First-principles data

| Formula | Symmetry | Case | Functional | Remark | Result | experimental value |
|---|---|---|---|---|---|---|
| C1 Ge2 Sn3 | P3m1, #156 | neutral Ge-on-C antisite (Ge_{C}), vs. pure elements, 24 atoms/cell | r2SCAN meta-GGA | - | defect formation enthalpy ΔHf -2.66 eV | - |
| S1 Se1 Te1 Zn3 | P3m1, #156 | (11-20) surface, 4.0 Å thin film | MACE-MPA-0 (machine-learned potential) | - | surface formation energy 0.18 J m⁻² | - |
| Bi2 Ge1 Sb2 Te7 | P3m1, #156 | - | rev-vdW-DF2 | - | formation energy per atom -0.16 eV atom⁻¹ | - |
| As1 Nb1 | I4_1md, #109 | (110) surface, 7.3 Å thin film | SevenNet-0 (machine-learned potential) | - | surface formation energy 1.38 J m⁻² | - |
| L10 PtFe | P4/mmm, #123 | (110) surface, 7.6 Å thin film | DFT (PBE) | - | electronic DOS in a window of about ±0.2 eV centered on the Fermi energy 1.089 states/eV per atom; near-EF spin polarization -49.41 %; largest single-site spin moment (m_max) 3.087 Bohr magnetons | - |
| S1 Se5 Zn6 | P3m1, #156 | neutral Se-site vacancy (V_{Se}) (site 1 of 5), 48-atom supercell | PBE0@PBE | doubtful | calculated largest eigenvalue gap in the neighborhood of the Fermi level 2.845 eV | - |
| orthorhombic SrHfO3 | Pnma, #62 | - | SevenNet-l3i5 (machine-learned potential) | - | formation energy per atom -3.40 eV atom⁻¹ | formation enthalpy -1784 kJ/mol, or -3.697 eV/atom (298 K, Kubaschewski's thermochemical tables) |
| marcasite FeTe2 | Pnnm | (010) surface, 15.4 Å film | DFT (PBE) | doubtful: it includes the strain energy of another functional's geometry | surface formation energy 0.71 J m⁻² | - |
| chalcopyrite CdGeAs2 | I-42d | (110) surface, 8.4 Å film | r2SCAN meta-GGA | - | mean NN distance 2.460 Å; film thickness measured between the outermost atomic centers 7.329 Å; shortest interatomic distance d_min 2.327 Å | - |
| C15 HfV2 | Fd-3m | Ti substituting for V, 1 in 16 | DFT (PBE) | doubtful | electronic DOS in a window of about ±0.4 eV centered on the Fermi energy 1.928 states/eV per atom | - |
| ordered Mg0.5Zn0.5O | R-3m, #166 | Zn-site Bi (Bi_{Zn}), sublattice concentration 1/8 | DFT-LDA | doubtful: it includes the strain energy of another functional's geometry | substitutional energy 4.81 eV | - |
| Nb1 Se2 | P6_3/mmc, #194 | two-dimensional structure, 4-layer | PBE+D3(BJ) | - | electronic DOS in a window of about ±0.2 eV centered on the Fermi energy 0.902 states/eV per atom | - |
| ordered Ba0.75Sr0.25 | Fm-3m, #225 | - | DFT (PBEsol) | - | electronic DOS in a window of about ±0.4 eV centered on the Fermi energy 1.428 states/eV per atom | - |
| Co1 Ir1 Si2 | P2_1, #4 | (001) surface, 13.9 Å thin film | DFT-LDA | - | vacuum work function 4.90 eV | - |
| Al1 F4 Li1 | - | (110)-oriented slab, thickness ≈ 9 Å | HSE06@PBE | - | calculated bandgap energy 8.91 eV | - |
| Os1 Se2 | Pnnm, #58 | (010) surface, 6.0 Å thin film | PW91 | - | electron affinity χ 4.94 eV | - |